DFT results

compound  symmetry  system  method  remark  result  experiment
CaC2-type barium peroxide  -  -3% strain along [100], no Poisson relaxation  HSE  -  calculated band gap 3.93 eV  -
Pt1 Rh1 V1 W1  No. 47  -  HSE  -  transverse speed of sound in a polycrystal 3.309 km/s; elastic Debye temperature 453.1 K  -
Br5 Cl1 In2 Tl2  No. 1  -  GGA-PBEsol  -  shear modulus (Hill average) 4.34 GPa; Young's modulus (Hill average) 12.02 GPa; highest zone-centre vibration of the computed cell 199.4 cm⁻¹; energy of mixing from TlInCl3 and TlInBr3 in the R3 structure -0.132 meV/atom; Poisson's ratio (Hill average) 0.384; longitudinal speed of sound in a polycrystal 2.112 km/s  -
Ag2 As1 Ba1 Ca1 P1  No. 12  -  GGA-PBEsol  -  volume 23.2 Å³ per atom  -
Ag4Hg  Immm  -  PET-MAD-S 1.6 (machine-learned potential)  -  shear modulus (Hill average) 22.39 GPa; Young's modulus (Hill average) 61.57 GPa; Poisson's ratio (Hill average) 0.375; longitudinal speed of sound in a polycrystal 3.121 km/s; transverse speed of sound in a polycrystal 1.396 km/s; elastic Debye temperature 178.0 K  -
Ga4CO4  I-4  +0.5% uniaxial strain along [110]  GGA-PBEsol  -  calculated band gap 2.07 eV  -
S2 Se2 Sn1 Ti1  No. 164  -  r2SCAN+D3(BJ)  -  lowest optical phonon at the zone centre (negative if imaginary) 24.51 cm⁻¹  -
Au1 B1 Cu1 Ga1 O4  No. 82  -  GGA-PBEsol  -  volume 10.5 Å³ per atom  -
Ca2SnSeS2  C2  -  GGA-PBEsol  -  mean electronic relative permittivity 9.724; long-wavelength refractive index (mean over directions) 3.118  -
Au2 Ba1 Sn2  No. 139  -  MS-PBEl  -  volume 26.2 Å³ per atom  Au2 Ba1 Sn2 (P4/nmm): volume = 25.76 Å³/atom (273 K, diffraction)
PtAu4  I4/m  -0.75% biaxial strain in the (100) plane  PET-OMAD-S (machine-learned potential)  without LO-TO splitting  highest zone-center phonon 143 cm⁻¹  -
CrCo2Al  Fm-3m  +1% biaxial strain in the (001) plane  GGA-PBEsol  -  magnetic moment 0.75 μB per atom  unstrained CrCo2Al (Fm-3m): saturation moment per atom = 0.388 μB (ground state)